DFT results

At the PET-OMat-S (machine-learned potential) level, Re<sub>2</sub>YSiC [Cmcm] (under +1.2% shear between [010] and [001]) shows an E<sub>strain</sub> of 0.476 meV/atom and a σ<sub>shear</sub> of 0.799 GPa.
According to PBE, NiPt<sub>2</sub>Fe [Pmmm] has a density of states within about 0.2 eV of the Fermi energy of 1.007 states/eV per atom, an avg. Fermi velocity v<sub>F</sub> of 3.228 10⁵ m/s, a DOS spin polarization near E<sub>F</sub> of -43.24 % and a largest on-site spin moment of 3.050 μB.
At the PBE+D3(BJ) level, MoWS<sub>2</sub>Se<sub>2</sub> [Pm] (-3% (001) biaxial strain) shows an average volume per atom of 17.6 A^3/atom.
According to PBE+D3(BJ), W<sub>2</sub>SSe<sub>3</sub> [P3m1] (+1.5% (0001) biaxial strain) (remark: doubtful) has a static dielectric constant of 13.1.
At the RPBE level, wurtzite magnesium telluride shows an average volume per atom of 35.6 A^3/atom. In the lab, it shows a volume of 33.00 Å³/atom (diffraction).
According to PBE, SnMnTi [P321] has an average volume per atom of 17.1 A^3/atom.
According to PBE, Mo<sub>7</sub>WN<sub>8</sub> [Cm] (P = 3 GPa) has an average volume per atom of 10.0 A^3/atom.
According to PET-OMat-S (machine-learned potential), W3Re [P4/mmm] has an elastic stiffness constant C<sub>44</sub> of 145.3 GPa, a polycrystalline Poisson's ratio ν (Hill average) of 0.304, a polycrystalline P-wave velocity of 5.016 km/s, a v<sub>t</sub> (polycrystal) of 2.664 km/s and a Debye temperature derived from elastic moduli of 352.5 K. In the lab, W0.75Re0.25 (alloy, A2 (bcc), Im-3m) shows a Debye temperature of 351 K (calorimetric, low-temperature limit).
According to Stillinger-Weber (force field), ZnHgCdTe<sub>3</sub> [P3m1] has a VRH shear modulus G of 18.19 GPa, a Young's modulus E in the Hill approximation of 48.30 GPa, an elastic stiffness constant C<sub>11</sub> of 77.01 GPa, an elastic stiffness constant C<sub>12</sub> of 35.74 GPa, an elastic stiffness constant C<sub>13</sub> of 31.13 GPa and an elastic stiffness constant C<sub>33</sub> of 70.63 GPa.
According to PBE, Sn<sub>2</sub>CuZnO<sub>6</sub> [Cm] has a calculated VBM–CBM gap of 0.00 eV.
At the PBE level, Sn<sub>2</sub>Ag<sub>2</sub>Ni<sub>3</sub>Pd [Pm] shows an E<sub>form</sub> of -0.08 eV/atom.
According to WC, TaAgAl2 [I4/mmm] has a density of states within about 0.2 eV of the Fermi energy of 0.673 states/eV per atom and an avg. Fermi velocity v<sub>F</sub> of 3.104 10⁵ m/s.
At the r2SCAN+D3(BJ) level, wurtzite MgO [P63mc] shows an average volume per atom of 11.6 A^3/atom. When MgO (Fm-3m) is measured, the volume is 9.35 Å³/atom (300 K, diffraction).
At the CHGNet 0.3.0 (machine-learned potential) level, VPb<sub>2</sub>LuO<sub>6</sub> [P4/mmm] shows an average volume per atom of 13.9 A^3/atom.
According to AM05, LuYO3 [P3m1] (-1% uniaxial strain along [11-20]) has an E<sub>strain</sub> of 0.244 meV/atom and a tension-positive uniaxial stress of -0.576 GPa.
At the LDA level, cesium telluride (Cs<sub>2</sub>Te) [P6<sub>3</sub>/mmc] shows an E<sub>form</sub> of -1.21 eV/atom. Experimentally, Cs2Te (Pnma) has a formation enthalpy of -363 kJ/mol (at 298.15 K, by solution calorimetry).
At the EAM (force field) level, AlAgCoTi [P4mm] (remark: doubtful: it relaxed to a cell whose proportions differ from the given one's by over 8%) shows an average volume per atom of 15.7 A^3/atom.
At the r2SCAN level, ZnHg<sub>2</sub>Te<sub>3</sub> [C2] (-1% (100) biaxial strain) shows an average volume per atom of 30.5 A^3/atom.
At the MACE-MPA-0+D3(BJ) (machine-learned potential) level, Mo4S7Se [P3m1] shows a VRH shear modulus G of 42.11 GPa, a Young's modulus E in the Hill approximation of 107.4 GPa, an elastic stiffness constant C<sub>11</sub> of 288.3 GPa, an elastic stiffness constant C<sub>12</sub> of 69.59 GPa, an elastic stiffness constant C<sub>13</sub> of 18.98 GPa and an elastic stiffness constant C<sub>33</sub> of 79.11 GPa.
At the LDA level, InScN<sub>2</sub> [P4/mmm] shows an E<sub>form</sub> of -1.31 eV/atom.
At the PBE level, Pb<sub>2</sub>STe [R-3m] shows an average volume per atom of 31.0 A^3/atom.
According to PBE0@PBE, Hf<sub>2</sub>ZrSr<sub>3</sub>O<sub>9</sub> [P4/mmm] has a calculated direct gap E<sub>g</sub>,dir of 6.441 eV.
At the PBE level, a sheet of VSnSe4 (+1% uniaxial strain in its plane, at right angles to a shortest lattice vector) (remark: doubtful) shows a DOS spin polarization near E<sub>F</sub> of 49.22 % and a largest on-site spin moment of 0.846 μB.
According to SevenNet-0+D3(BJ) (machine-learned potential), gamma-gallium selenide [R3m] (-1.6% (0001) biaxial strain) has an E<sub>strain</sub> of 3.923 meV/atom and an average in-plane normal stress (+ tensile, − compressive) of -1.627 GPa.